Computed values

Crystal  Symmetry  Case  experiment  Theory  Remark  Result
LaHBrI  #164  -  -  LDA  -  computed smallest direct gap 3.011 eV
YZrNO2  #24  -  -  HSE  -  computed smallest direct gap 4.035 eV; direction-averaged hole mass mh (harmonic mean) 0.992 m_e
ZnHgSSe  #156  -4.5% biaxial strain in (10-10), no Poisson relaxation  -  HSE  -  computed smallest direct gap 1.434 eV; direction-averaged hole mass mh (harmonic mean) 0.314 m_e; total energy per atom referenced to zero strain 49.34 meV/atom; half-trace of the in-plane stress tensor (compression negative) -7.572 GPa
cubic CaSiO3 perovskite  Pm-3m  at 9 GPa  -  N12  -  computed smallest direct gap 6.094 eV
Pb2ZnWO6  I4/m  -  -  DD-RSH-CAM  -  computed smallest direct gap 3.940 eV
C6H8O5  #13  at a pressure of 4 GPa  -  RS-DDH  -  computed smallest direct gap 5.612 eV
SiP (silicon monophosphide)  #160  -  SiP (Cmc21): band gap 1.71 eV  rVV10  -  computed smallest direct gap 1.980 eV
Sc2Ga4AlInO12  #5  +1% axial strain in the [100] direction  -  DD-r²SCANH  -  computed smallest direct gap 5.675 eV
magnesium aluminum phosphide (MgAl2P2)  #194  -  -  r²SCAN  doubtful: the gap is so narrow that the bands may be crossed or inverted  computed smallest direct gap 1.892 eV
Hg2ZnSeTe2  #156  at a pressure of 6 GPa  -  r²SCANh  -  computed smallest direct gap 0.310 eV
sodium silver zinc fluoride (NaAgZn2F6)  #123  -  -  HSE  -  computed smallest direct gap 4.912 eV
ordered Mg0.5Cd0.5S  #123  -  -  v2-sregTM  -  computed smallest direct gap 1.859 eV
C8H6N2S6  P21/c  at 0.5 GPa  -  rVV10  -  computed smallest direct gap 0.571 eV
Ga4AlInN6  Cmmm  +0.8% uniaxial strain along [001]  -  TASK  -  computed smallest direct gap 2.739 eV
rubidium copper gold oxide (Rb4CuAu3O8)  #8  at a pressure of 2 GPa  -  r²SCAN  doubtful: two programs disagree under PBEsol  computed smallest direct gap 0.989 eV
C4Br6  #166  at a pressure of 4.5 GPa  -  r²SCANh  -  computed smallest direct gap 3.375 eV